First-principles data

According to HSE06 hybrid DFT, TiRhAl$_{4}$ (Cmmm, no. 65) (remark: without LO-TO splitting) has a maximum zone-center phonon frequency (no LO-TO splitting) of 417 cm-1. At the AK13 level, Ca$_{6}$HfSe$_{2}$S$_{6}$ (Fm$\bar{3}$m, no. 225) shows an average ε$_{∞}$ of 4.199, a polarization-averaged long-wavelength refractive index of 2.049 and a n$_{e}$ − n$_{o}$ of 0.000. At the DFT-LDA level, Cs$_{2}$K$_{2}$Mg$_{4}$SbAs$_{3}$ (I4mm, no. 107) shows a computed smallest valence-to-conduction band gap at the same k-point of 1.105 eV. According to DFT (PBEsol), copper trifluoride (P6$_{3}$22, no. 182) has a cell volume per atom of 10.7 Å3/atom. At the r2SCAN meta-GGA level, Ti$_{5}$Ta (P$\bar{6}$2m, no. 189) shows a lattice parameter a of 5.077 angstrom, a c lattice constant of 4.699 angstrom, a calculated density of 6.653 g/cm3 and a mean nearest-neighbour distance of 2.892 angstrom. At the r2SCAN meta-GGA level, pyrite-type magnesium ditelluride shows a calculated density of 5.234 g/cm3, a mean nearest-neighbour distance of 2.833 angstrom, a lattice parameter a of 7.079 angstrom and a mean Te NN distance of 2.767 angstrom. Experimentally, it has a = 7.025 Å (diffraction). At the HSE06 hybrid DFT level, MgRuCuSn (F$\bar{4}$3m, no. 216) shows an elastic modulus C$_{44}$ of 83.03 GPa and a Poisson's ratio (Voigt–Reuss–Hill average) of 0.373. At the r2SCAN meta-GGA level, KNaRb2Se2 (P4mm) shows a formation energy of -1.10 eV/atom. According to PET-MAD-S 1.6 (machine-learned potential), TiMo$_{3}$Si$_{2}$ (Fmm2, no. 42) has a Voigt–Reuss–Hill shear modulus of 116.4 GPa, an E$_{VRH}$ of 289.5 GPa, a highest Γ-point phonon frequency of the simulation cell of 448.2 cm-1, an alloy formation enthalpy from the I4/mcm parent compounds Ti$_{2}$Si and Mo$_{2}$Si of -44.71 meV/atom, a Poisson's ratio (Voigt–Reuss–Hill average) of 0.244 and a v$_{L}$ (polycrystal) of 6.785 km s⁻¹. At the DFT (PBEsol) level, SrAg$_{2}$Al$_{2}$ (I4/mmm, no. 139) shows an elastic modulus C$_{33}$ of 83.16 GPa, an elastic modulus C$_{44}$ of 15.42 GPa, an orientationally averaged unscreened plasma frequency of 5.610 eV, a ħω_p,ab of 5.326 eV, a Drude plasma energy ħω_p along the c axis of 6.139 eV and a mean ρ$_{0}$ × λ over crystal directions of 11.96 10⁻¹⁶ Ω m². At the DFT (PBEsol) level, YScAs2O8 (I-4m2) shows an elastic modulus C$_{33}$ of 335.5 GPa, an elastic modulus C$_{44}$ of 69.79 GPa, a Poisson's ratio (Voigt–Reuss–Hill average) of 0.307, a v$_{L}$ (polycrystal) of 6.988 km s⁻¹, a polycrystalline shear wave velocity of 3.686 km s⁻¹ and an elastic-constant Debye temperature T$_{D}$ of 531.7 K. At the rev-vdW-DF2+SOC level, La2Mn2O3S2 (I4/mmm) (on the lattice of La2Fe2O3S2) shows a computed band gap of 0.00 eV. At the r2SCAN meta-GGA level, Ga$_{3}$B$_{4}$P$_{7}$ (I$\bar{4}$m2, no. 119) (biaxially strained by -2% in the (100) plane) shows a cell volume per atom of 14.6 Å3/atom. At the rev-vdW-DF2 level, La2PdCuGe2 (P-6m2) (at 6 GPa) (remark: doubtful: the pseudopotential, basis or grid may have caused an error) shows a wavenumber of the lowest-lying optical phonon at the Brillouin zone centre (negative if imaginary) of -67.00 cm-1. According to MGGAC, germanium carbide (P4$_{2}$/mnm, no. 136) (at the lattice parameters of SiC) has a computed smallest valence-to-conduction band gap at the same k-point of 3.262 eV. At the r2SCAN meta-GGA level, CoPd$_{3}$ (P4/mmm, no. 123) (biaxially strained by -2% in the (001) plane) shows a net spin moment of 0.70 Bohr magnetons per atom. Experimentally, unstrained CoPd3 (alloy, Fm-3m) has a saturation moment per atom of 0.85 μB (magnetic induction).